Within PBE, Ba2LaTaO6 in R-3 (+3% biaxial strain in the (0001) plane) is found to have a strain-induced change in total energy of 18.88 meV/atom and an average of the two in-plane principal stresses (tension taken as positive) of 6.083 GPa.
Ti$_{3}$IrSi$_{4}$ in Pm, no. 6 ((001) plane strained biaxially by +1.6%) was studied in r2SCAN, where its cell volume per atom equals 14.6 Å³ per atom.
A sheet of zirconium disulfide (ZrS$_{2}$) was studied in PBE, where its E$_{vac}$ − E$_{VBM}$ equals 6.46 eV.
GaAlSeS in P3m1 (+2.4% biaxial strain in the (0001) plane) was studied in GW (G0W0@PBE), where its calculated energy gap equals 1.89 eV.
Within r2SCAN, Sn2STe in P4/mmm (at 0.5 GPa) is found to have a frequency of the lowest Γ-point optical mode (negative values denote imaginary frequencies) of -130.0 cm^-1.
vanadium disulfide (VS$_{2}$) in P-3m1, no. 164 was studied in rVV10, where its cell volume per atom equals 17.5 Å³ per atom.
Within GW (G0W0@PBE), ordered Sn$_{0.25}$Si$_{0.25}$Ge$_{0.5}$O$_{2}$ in P-1, no. 2 is found to have a calculated energy gap of 3.95 eV.
Within PET-OMat-S (machine-learned potential), InGa$_{2}$PAs$_{2}$ in Imm2, no. 44 is found to have a bulk modulus B of 60 GPa.
Within PBE, B20 CoSi in P213 is found to have a ΔH$_{f}$ of -0.61 eV atom⁻¹. In experiments on CoSi (P213), the formation enthalpy is -24 kcal/mol (FeSi type).
Within r2SCAN, titanium monosilicide (TiSi) in Cmmm, no. 65 is found to have a density of states within about 0.2 eV of the Fermi energy of 0.519 states/eV per atom and a ⟨v$_{F}$⟩ of 4.670 10⁵ m/s.
titanium dioxide (TiO$_{2}$) in Fd-3m, no. 227 ((001) plane strained biaxially by +2.4%) was studied in PBEsol, where its calculated energy gap equals 3.16 eV. Experiment gives unstrained TiO2 (phase not stated) a band gap of 3.03 eV (0 K).
ordered Zn$_{0.5}$Cd$_{0.5}$Sc$_{2}$O$_{4}$ in F-43m, no. 216 was studied in MACE-MPA-0 (machine-learned potential) (remark: without LO-TO splitting), where its highest Γ-point phonon frequency equals 622 cm^-1.
Within CHGNet 0.3.0 (machine-learned potential), AlGaZnO$_{4}$ in R3m, no. 160 (remark: without LO-TO splitting) is found to have a highest Γ-point phonon frequency of 650 cm^-1.
rubidium auride (RbAu) in Pm-3m, no. 221 was studied in r2SCAN (remark: without LO-TO splitting), where its highest Γ-point phonon frequency equals 71 cm^-1.
scandium aluminate (ScAlO$_{3}$) in R-3, no. 148 (at 4.5 GPa) was studied in PET-MAD-S 1.6+D3(BJ) (machine-learned potential), where its cell volume per atom equals 9.8 Å³ per atom. As measured, ScAlO3 (Pnma) at ambient pressure has a volume of 9.30 Å³/atom (293 K, diffraction).
Within r2SCAN, CuBiCl$_{4}$ in Cmmm, no. 65 is found to have an electron band mass of 1.01 m_0.
A sheet of ordered W$_{0.5}$Mo$_{0.5}$S$_{2}$ (under an in-plane biaxial strain of -1.5%) was studied in RPBE, where its calculated energy gap equals 1.84 eV.
Ag$_{3}$CuNi$_{2}$Sn$_{2}$ in P-4m2, no. 115 (+1.6% biaxial strain in (001), no Poisson relaxation) was studied in PBEsol, where its density of states within about 0.2 eV of the Fermi energy equals 0.456 states/eV per atom, its strain-induced change in total energy equals 6.328 meV/atom and its average of the two in-plane principal stresses (tension taken as positive) equals 3.905 GPa.
ordered W$_{0.25}$Mo$_{0.75}$Se$_{0.25}$Te$_{1.75}$ in Pm, no. 6 was studied in vdW-DF2, where its calculated energy gap equals 0.00 eV.
trigonal YLuAl2O6 in P-3m1 (under uniaxial strain of +1.2% in the [0001] direction) was studied in MACE-MPA-0+D3(BJ) (machine-learned potential), where its cell volume per atom equals 11.5 Å³ per atom.
MnFe$_{7}$ in Cmmm, no. 65 ((010) plane strained biaxially by +0.5%) was studied in MEAM (force field), where its cell volume per atom equals 11.9 Å³ per atom.
Within r2SCAN, LaLuAl$_{2}$O$_{6}$ in I-42m, no. 121 ((001) plane strained biaxially by +1%) is found to have a calculated lowest direct band-gap energy E$_{dir}$ of 4.524 eV.
GeSi$_{2}$O$_{6}$ in C222, no. 21 (at 9 GPa) was studied in PBEsol, where its electron band mass equals 0.55 m_0.
Within PBEsol, TlAuSnF$_{6}$ in P3m1, no. 156 is found to have a ΔH$_{f}$ of -1.78 eV atom⁻¹.